Simulation summary

compound	space group	system	theory	remark	result	expt.
NiPTe	P3m1	-	rVV10	-	bulk modulus B_0 57 GPa	-
AgCu2Sn	I-4m2	with the lattice vectors of AgCu2Al	PBEsol	-	phonon-induced electrical resistivity parallel to the basal plane at 300 K 3.919 micro-ohm cm; phonon-induced electrical resistivity in the c direction at 300 K 4.038 micro-ohm cm; electron-phonon mass enhancement parameter λ 0.193; electron MFP at 300 K 24.80 nm	-
Ge2N2O	Cmc2_1	+2% uniaxial deformation along [010], cell otherwise fixed	HISS	-	computed direct band gap 5.399 eV	-
ordered MgSe0.5S1.5	Pm	-	HSE06	-	mixing enthalpy with respect to R-3m MgSe2 and R-3m MgS2 15.10 meV atom⁻¹	-
WAlO4	C2/m	+0.5% biaxial strain in the (010) plane	WC	-	computed energy band gap 1.1 eV	-
RbCsMgBrCl3	I4mm	+1% biaxial strain in the (001) plane	HSE06	-	mean atomic volume 32 Å³/atom	-
ZrPtS2Te2	P3m1	-	rVV10	-	mean atomic volume 26 Å³/atom	-
SrFeCoSi2	I-4m2	-	HSE06	-	formation energy -0.1 eV atom⁻¹	-
MgWO4	I41/a	-	HSE06	-	mean atomic volume 11 Å³/atom	MgWO4 (P2/c): volume 11.00 Å³/atom (diffraction)
SrCaLi	P4/nmm	-	AM05	-	formation energy 0.0 eV atom⁻¹	-
ordered Hf0.5Ti0.5Se2	Pmn2_1	with the lattice vectors of HfTiS4	SCAN+rVV10	-	DOS near E_F (about ±0.4 eV) 0.229 states/eV per atom	-
Ba6ZrSe2S6	Fm-3m	-	PBEsol	-	formation energy -2.0 eV atom⁻¹	-
Mg2Pd2Sn	Immm	-	PBEsol	without LO-TO splitting	highest phonon wavenumber at q = 0 (without LO–TO splitting) 296 cm-1	-
InAl4SbAs4	Imm2	+1.5% equibiaxial strain in (001), other strain components zero	r²SCAN	-	lowest optical-branch frequency at the BZ center (negative for an imaginary mode) 55.48 cm-1	-
Ga5AlN6	C222	-	PET-OMat-S (machine-learned potential)	-	mean atomic volume 12 Å³/atom	-
Mg2Ga3AlO8	R3m	-2.25% biaxial strain parallel to (0001)	PBEsol	-	mean atomic volume 10 Å³/atom	-
scheelite-type lutetium vanadate	-	-	r²SCAN	-	static relative permittivity 16	-
PtV2S4Se2	C2/m	-	HSE06+D3(BJ)	-	computed energy band gap 0.0 eV	-
Ti2S4Br3Cl	P1	-	rVV10	-	mean atomic volume 24 Å³/atom	-
Fr2LuInI6	Fm-3m	-	r²SCAN	-	density ρ 5.000 g/cm^3; average distance from each atom to its closest neighbor 3.300 angstrom; unit cell dimension a 12.58 angstrom; mean bond length between the Lu site and its 6 nearest neighbours 2.969 angstrom	-
ordered SrBr0.25Cl1.75	Pm	-	PET-OMAD-S+D3(BJ) (machine-learned potential)	-	isotropic aggregate V_S 1.814 km/s; Debye characteristic temperature from elastic data 198.1 K	-
NbOI3	C2/m	-	MACE-MPA-0+D3(BJ) (machine-learned potential)	-	mean atomic volume 31 Å³/atom	-
YScPd2Ga2	P-3m1	-	PET-OMAD-S (machine-learned potential)	-	formation energy -0.9 eV atom⁻¹	-
Pb2Zn2S3Te	Pm	-	HSE06	-	mean bond length between the Zn site and its 4 nearest neighbours 2.473 angstrom	-
PtAg5	P-62m	-	TM	-	mean atomic volume 16 Å³/atom	-
Nb2AlC	R-3m	+3% biaxial strain in the (0001) plane	PBEsol	-	lowest optical-branch frequency at the BZ center (negative for an imaginary mode) 172.1 cm-1	-
Rb2ZnO2	I4/mmm	-	PBEsol	-	C13 21.94 GPa; C33 74.75 GPa; C44 9.28 GPa; isotropic Poisson ratio (VRH) 0.309; longitudinal sound velocity v_l (polycrystalline) 3.414 km/s; isotropic aggregate V_S 1.796 km/s	-
ordered Sn0.125Si0.875	R3m	-3% biaxial strain parallel to (0001)	PBEsol	-	mean atomic volume 21 Å³/atom	-
Y3Ag4InSe8	C2/m	with the lattice vectors of Y3Ag4InS8	HSE06	-	computed direct band gap 1.287 eV	-
Ag2CuAsSe4	I-4	-	PBEsol	-	lowest optical-branch frequency at the BZ center (negative for an imaginary mode) 12.05 cm-1	-
hexagonal diamond Si	P63/mmc	+1% uniaxial strain along [0001]	HSE12	-	computed direct band gap 2.135 eV; ΔE vs. the undeformed cell 1.339 meV atom⁻¹; σ_uniaxial (tensile > 0) 2.188 GPa	unstrained Si (Fd-3m): smallest direct gap 3.48 eV
MgTlBi	F-43m	-	WC	-	lowest optical-branch frequency at the BZ center (negative for an imaginary mode) 57.49 cm-1	-